Formula	Symmetry	System	Functional	Remark	Result	measured
Al₃NO₆PSc₃	Cm, monoclinic	-	DSH	-	calculated E_gap 3.47 eV	-
PbSSeSr	R3m, rhombohedral	with the lattice vectors of BaPbSSe	WC	-	calculated Eg (direct) 1.491 eV	-
GeSY	P4/nmm, tetragonal	-	PBEsol	-	compression modulus 88 GPa	-
Nb5Mo	Cmmm	-3.6% uniaxial strain along [010], other dimensions held	PBEsol	without LO-TO splitting	top zone-centre optical mode 257 1/cm	-
A15 AuNb₃	-	ε_biax = -0.5% in the (110) plane	PET-MAD-S 1.6 (machine-learned potential)	-	lowest q = 0 optical phonon frequency ν_opt (minus sign if imaginary) 47.41 1/cm	-
NbSbTi	I4/mmm, tetragonal	-	rev-vdW-DF2	-	electronic DOS in a window of about ±0.2 eV centered on the Fermi energy 0.728 states/eV per atom	-
Zn2Zr3O8	C2/m	-	r²SCAN+D3(BJ)-ATM	-	average ε∞ 4.271; directionally averaged long-wavelength refractive index 2.067	-
TaNi	P4/nmm	-0.75% biaxial strain in the (001) plane	PET-MAD-S 1.6 (machine-learned potential)	-	volume 14.1 Å^3/atom	-
Co₂GaV	P4/mmm, tetragonal	-	LDA	doubtful	heat of formation -0.25 eV per atom	Co2GaV (Fm-3m): formation enthalpy -113 kJ/mol (at 298 K, by direct synthesis calorimetry)
ILaPt	P3̄m1, trigonal	ε_biax = +0.75% in the (0001) plane	HSE06+D3	-	calculated E_gap 1.33 eV	-
ordered Cs₀.₂₅Rb₀.₇₅Te	Pm, monoclinic	-	PBEsol	-	average electron effective mass 0.77 mₑ	-
Ir₅Mo	Cmmm, orthorhombic	external pressure of 16 GPa	GAM	-	electronic DOS in a window of about ±0.2 eV centered on the Fermi energy 0.741 states/eV per atom	-
F₆RhSr	R3̄, rhombohedral	with the lattice vectors of CaRhF₆	r2SCAN	-	lowest q = 0 optical phonon frequency ν_opt (minus sign if imaginary) 110.4 1/cm	-
Cu₂GaInSe₄	I4̄2m, tetragonal	-	LDA	without LO-TO splitting	top zone-centre optical mode 258 1/cm	-
HfSiO4	I41/amd	at 5 GPa	PET-OMAD-S (machine-learned potential)	-	average κL at 300 K 21.70 W/(m·K); lattice thermal conductivity perpendicular to the c axis at 300 K 20.63 W/(m·K); lattice thermal conductivity in the c direction at 300 K 23.83 W/(m·K); lattice thermal conductivity (κxx + κyy + κzz)/3 at 300 K with one isotope per element 21.86 W/(m·K)	HfSiO4 (I41/amd) at ambient pressure: thermal conductivity 13.3 W/(m K) (polycrystal, 97.6% dense, 303 K, laser flash and hot disk), thermal conductivity 11 W/(m K) (polycrystal, 295 K)
CTi₃	Immm, orthorhombic	-	MS1	-	heat of formation -0.45 eV per atom	-
C₂Zr	P6/mmm, hexagonal	-	AM05	-	electronic DOS in a window of about ±0.2 eV centered on the Fermi energy 0.286 states/eV per atom; mean Fermi velocity ⟨vF⟩ 8.764 10⁵ m/s	-
Fe2Ni2Ga	R-3m	-	r2SCAN	-	crystal density 8.520 g/cm^3; mean distance to the closest neighbouring atom 2.452 Å; lattice parameter a 3.997 Å; unit-cell parameter c 12.63 Å; average nearest-neighbor distance at the 8-coordinate Ga site 2.477 Å	-
La₄N₂S₃	C2/c, monoclinic	-	r2SCAN	-	volume 23.8 Å^3/atom	-
Al₃GaN₃P	Amm2, orthorhombic	external pressure of 10 GPa	ωB97X	-	volume 12.1 Å^3/atom	-
CsGaHg₂Se₄	I222, orthorhombic	-	PBEsol	-	lowest q = 0 optical phonon frequency ν_opt (minus sign if imaginary) 19.17 1/cm	-
AsP₂SbSi₂Zn₂	C2, monoclinic	-	PET-OMAD-S+D3(BJ) (machine-learned potential)	-	compression modulus 80 GPa	-
Cd₂Hg₂MgS₅	Imm2, orthorhombic	-	PET-OMAD-S (machine-learned potential)	-	lowest q = 0 optical phonon frequency ν_opt (minus sign if imaginary) 21.68 1/cm; average κL at 300 K 1.606 W/(m·K); lattice thermal conductivity (κxx + κyy + κzz)/3 at 300 K with one isotope per element 1.629 W/(m·K)	-
delafossite PdCoO2	R-3m	-	r2SCAN	-	lattice parameter a 2.826 Å; unit-cell parameter c 17.75 Å; crystal density 8.006 g/cm^3; mean distance to the closest neighbouring atom 1.919 Å; minimum distance from Co to its nearest neighbors 1.893 Å; largest Co–ligand distance in the first coordination shell 1.893 Å	a = 2.83, c = 17.73 Å (3R delafossite, 300 K)
Cu₂HgPbS₄	I4̄2m, tetragonal	(001)-plane biaxial strain: +2%, cell clamped out of plane	PET-OMat-S (machine-learned potential)	-	energy difference ΔE with respect to the unstrained lattice 6.769 meV per atom; average in-plane stress (σxx + σyy)/2 (tensile > 0) 2.257 GPa	-
lithium thiophosphate (Li₃PS₄)	P4̄3m, cubic	-	HSE06	-	lowest q = 0 optical phonon frequency ν_opt (minus sign if imaginary) 119.3 1/cm	-
LiS₂Sb	Pnma, orthorhombic	-	rVV10	-	volume 22.8 Å^3/atom	-
KYPo2	P63/mmc	-	PBEsol	-	c13 16.19 GPa; c33 43.44 GPa; c44 16.30 GPa; Poisson's ratio νH in the Hill approximation 0.256; longitudinal sound velocity vl (polycrystalline) 2.770 km s⁻¹; isotropic aggregate VS 1.585 km s⁻¹	-
SSeTa	P2/m, monoclinic	with the lattice vectors of PtSeS	rVV10	-	electronic DOS in a window of about ±0.4 eV centered on the Fermi energy 0.671 states/eV per atom	-
La2Ni3P4	P-4m2	-	PET-OMat-S (machine-learned potential)	-	heat of formation -1.03 eV per atom	-
H2InI3Br2	P1	-	MACE-MPA-0+D3(BJ) (machine-learned potential)	-	volume 33.7 Å^3/atom	-
LaZn	Imma, orthorhombic	-	optB88-vdW	-	volume 26.2 Å^3/atom	LaZn (Pm-3m): volume 26.37 Å³/atom (diffraction)